1. Sr3Al2O5Te (P2_13): an independent-particle absorption spectrum (r2SCAN, shifted to HSE06's gap) Δn(589 nm) 0.000, index of refraction at 589 nm 1.93, theoretical optical absorption edge minus bandgap 0.12 eV
2. WReTe2 (P-4m2): r2SCAN+rVV10 mean atomic volume 25.0 Å³/atom
3. hexagonal neodymium phosphate: r²SCAN shear modulus 55 GPa, elastic modulus (E) 140 GPa [expt.: NdPO4 (P21/c): shear modulus 61 GPa (polycrystal); NdPO4 (monazite, P21/c): Young's modulus 157 GPa]
4. beta-arsenic telluride (R-3m): r²SCAN electron effective mass m* 0.08 mₑ [expt.: As2Te3 (C2/m): electron mass 0.36 m_e (300 K)]
5. NaTmTl2 (Fm-3m): r²SCAN (remark: 4f levels left out) theoretical energy band gap 0.00 eV
6. HgXe3 (P6_3/mmc): DD-r2SCANH with spin-orbit coupling Eg^dir − Eg (DD-r2SCANH) 0.06 eV
7. ErYbMg2 (P4/mmm): PBEsol, at 300 K with vibrations V(300 K) from PBEsol including phonons 27.06 Å³/atom
8. RbK2LuV2O8 (P-3m1): r²SCAN net magnetic moment μ 0.00 μB per atom